At the LDA level, D03-ordered Fe$_{3}$Co shows a DOS near E$_{F}$ (about ±0.2 eV) of 0.472 states/eV per atom, an average Fermi velocity of 4.801 10⁵ m/s, a spin polarization near the Fermi level of -26.99 % and a maximum local spin moment of 2.694 Bohr magnetons.
At the PET-OMAD-S (machine-learned potential) level, Pd$_{6}$BiSb$_{3}$Se$_{4}$ (#8) shows a ΔH$_{f}$ of -0.4 eV atom⁻¹.
At the PBE level, a neutral gold vacancy defect (site 3 of 4) in Au$_{7}$Cu (#12) (24-atom host supercell) shows a DOS near E$_{F}$ (about ±0.4 eV) of 0.294 states/eV per atom.
According to PET-OMAD-S (machine-learned potential), cinnabar-type HgTe has an atomic volume of 30 Å3/atom. As measured, HgTe (F-43m) has a volume of 34.01 Å³/atom (diffraction).
According to PBE, the (010) surface of InAl2Sb3 (Imm2) (6.7 Å film) has a surface energy per unit area of 0.5 J/m^2.
According to LDA, a 2D slab of rhombohedral MoS$_{2}$ (2-layer stack) has an energy of cleavage of 0.2 J/m^2.
At the PET-OMat-S (machine-learned potential) level, the CrFe$_{4}$ (1 0 0) surface (#12) (d$_{slab}$ = 11.4 Å) shows a surface energy per unit area of 2.8 J/m^2.
At the PBE level, a neutral lithium vacancy defect in LiHgP (#160) (+3% biaxial strain in the (111) plane, 24-atom supercell) shows a mean outward NN displacement Δr around the defect of 0.030 angstrom and a maximum host-atom displacement Δr$_{max}$ of 0.098 angstrom.
At the HSE03 level, wolframite-type ScTaO$_{4}$ shows a calculated E$_{g}$ of 5.5 eV.
At the r²SCAN+rVV10 level, a 2D slab of 1T-SnSe$_{2}$ (#164) (2-layer stack) shows a calculated minimum direct band gap of 1.299 eV. Experimentally, bulk SnSe2 (CdI2 type (C6), P-3m1) has a smallest direct gap of 1.62 eV (direct transition, optical absorption).
According to PET-MAD-S 1.6 (machine-learned potential), a sheet of PdTiMoS6 (Cm) (1 layer) (remark: doubtful: it includes the strain energy of another functional's geometry) has a ΔH$_{f}$ of -0.8 eV atom⁻¹.
According to r²SCAN+D3(BJ), ZnSc$_{2}$O$_{4}$ (#227) has a ΔH$_{f}$ of -3.2 eV atom⁻¹.
At the B3LYP level, Al$_{6}$As$_{3}$SbP$_{2}$ (#8) (remark: doubtful: it includes the strain energy of another functional's geometry) shows a ΔH$_{mix}$ relative to Al$_{2}$AsSb (R3m) and Al$_{2}$AsP (R3m) of 4.144 meV/atom.
At the PBE+D3(BJ) level, a 2D slab of In$_{2}$GaSe$_{3}$ (#8) (2-layer stack) shows an E$_{vac}$ − E$_{CBM}$ of 4.5 eV.
According to r²SCAN+D3(BJ), Na7LiSe4 (P-43m) has a ΔH$_{f}$ of -1.3 eV atom⁻¹.
According to PBE, MgCu$_{2}$TiO$_{4}$ (#12) (remark: without LO-TO splitting) has an ω$_{max}$(Γ) of 685 cm⁻¹.
At the PBE+D3 level, the K$_{2}$Na$_{3}$Cl$_{5}$ (1 0 0) surface (#139) (d$_{slab}$ = 6.3 Å) (remark: doubtful: it includes the strain energy of another functional's geometry) shows a surface energy per unit area of 0.4 J/m^2.
At the PBEsol level, a neutral Ti vacancy in TiHfCN (R3m) (28-atom cell, from the pure elements) shows an E$_{f}$ of 6.0 eV.
At the PBE level, the InGaAs$_{2}$ (1 0 0) surface (#5) (d$_{slab}$ = 8.4 Å) shows an E$_{vac}$ − E$_{CBM}$ of 4.0 eV.
According to r2SCAN, the InAl$_{2}$BP$_{4}$ (11$\bar{2}$0) surface (#156) (d$_{slab}$ = 7.5 Å) has a calculated minimum direct band gap of 1.638 eV.
At the vdW-DF-cx level, a neutral Ru vacancy in Ru3RhAl4 (Im-3m) (32-atom cell, from the pure elements) (remark: doubtful: it includes the strain energy of another functional's geometry) shows an E$_{f}$ of 1.7 eV.
At the PBE level, the (0001) surface of Co3Ru (P63/mmc) (8.0 Å film) shows a DOS near E$_{F}$ (about ±0.2 eV) of 1.833 states/eV per atom, a spin polarization near the Fermi level of 2.26 % and a maximum local spin moment of 1.321 Bohr magnetons.
At the r2SCAN level, the Pt$_{3}$Hg (1 1 1) surface (#221) (d$_{slab}$ = 4.6 Å) shows an average nearest-neighbor distance ⟨d$_{NN}$⟩ of 2.748 angstrom, a geometric slab thickness excluding atomic radii of 3.266 angstrom and a minimum interatomic distance of 2.690 angstrom.
At the LDA level, SiGe (#166) shows a unit cell dimension a of 3.900 angstrom and a unit-cell parameter c of 19.07 angstrom.